| Compound | Space group | System | Theory | Remark | V/N [Å³/atom] | measured |
|---|---|---|---|---|---|---|
| HfGeO<sub>4</sub> (hafnium germanate) | C2/m | - | SevenNet-0 (machine-learned potential) | - | 13.1 | HfGeO4 (I41/a): volume 10.34 Å³/atom (diffraction) |
| WMoS<sub>4</sub> | P-6m2 | - | r²SCAN+D3(BJ) | - | 17.9 | - |
| CaMgSn | P6<sub>3</sub>mc | - | PET-OMAD-S (machine-learned potential) | - | 25.9 | CaMgSn (Pnma): volume 26.68 Å³/atom (diffraction) |
| Ag2HgZrS2TeSe | P1 | - | r²SCAN | - | 27.6 | - |
| hexagonal magnesium diboride | - | - | r²SCAN+SOC | - | 9.5 | volume 9.68 Å³/atom (diffraction) |
| Sc4Zr2In2ON | I4/mmm | - | HSE06 | - | 17.7 | - |
| CsH2N | Cm | -1% biaxial strain in the (100) plane | PBEsol | - | 18.0 | - |
| Rh<sub>3</sub>Pd<sub>3</sub>Zn<sub>3</sub>InGa<sub>2</sub> | Cmm2 | at 4 gigapascals | PBEsol | - | 13.8 | - |
| TiMo<sub>2</sub>Al | F-43m | - | MS1 | - | 15.5 | - |
| CaRh<sub>2</sub>Zn<sub>2</sub>B | P4/mmm | - | OFR2 | - | 15.6 | - |
| LaCuSn<sub>3</sub> | I4mm | - | PET-OMAD-S (machine-learned potential) | doubtful: it relaxed to a cell whose proportions differ from the given one's by over 8% | 24.4 | - |
| AgGaSiSe<sub>4</sub> | I-4 | - | r²SCAN | - | 24.8 | - |
| BaAg<sub>2</sub>MoS<sub>4</sub> | I222 | - | HSE06 | not the ground state | 24.8 | - |
| ScInAl2N4 | P-4m2 | at 5 GPa | PET-OMat-S+D3(BJ) (machine-learned potential) | - | 12.2 | - |
| NaIn<sub>3</sub>P<sub>2</sub>Te<sub>2</sub> | P-4m2 | - | PBEsol | - | 30.9 | - |
| wurtzite aluminum antimonide | - | - | LDA | - | 28.4 | AlSb (F-43m): volume 28.86 Å³/atom (diffraction) |
| Ta3Tl | P4/mmm | - | r²SCAN+SOC | - | 18.8 | - |
| AuSn<sub>2</sub>In | I4/mmm | - | r²SCAN+D3(BJ)-ATM | - | 23.6 | - |
| CaCo<sub>2</sub>Ge<sub>2</sub> | Fmmm | - | r²SCAN | - | 15.9 | - |
| Ga3AlBP5 | R3m | - | GFN1-xTB (tight binding) | - | 20.2 | - |
| Ca<sub>2</sub>MnO<sub>3</sub> | Immm | - | PBEsol | - | 12.3 | - |
| Lu<sub>4</sub>S | R-3m | - | HSEsol | - | 26.1 | - |
| NaIr<sub>2</sub> | Fd-3m | - | r²SCAN+SOC | - | 16.9 | - |
| tetragonal strontium hafnate | I4/mcm | biaxially strained by +1.5% in the (110) plane | r²SCAN | - | 14.0 | - |
| AgAlSeS | I2<sub>1</sub>2<sub>1</sub>2<sub>1</sub> | - | PBEsol | - | 22.3 | - |
| NaK<sub>2</sub>I<sub>3</sub> | P-3m1 | - | PET-OMat-S (machine-learned potential) | - | 42.3 | - |
| Sb<sub>4</sub>Se<sub>3</sub> | R-3m | [1-100] axis strained uniaxially by +1% | rev-vdW-DF2 | - | 29.3 | - |
| NaSr2LiCl6 | R3 | - | r²SCAN | - | 26.8 | - |
| Cu<sub>3</sub>AgCl<sub>4</sub> | I-42m | biaxially strained by +1.6% in the (001) plane | r²SCAN+D4 | - | 20.6 | - |
| CaMgRh<sub>2</sub>N<sub>2</sub> | P4/mmm | - | WC | - | 14.2 | - |
| BaPtP | P-6m2 | - | PET-OMat-S (machine-learned potential) | - | 24.7 | - |
| In3GaSe2S2 | R3m | - | PET-OMat-S+D3(BJ) (machine-learned potential) | - | 26.5 | - |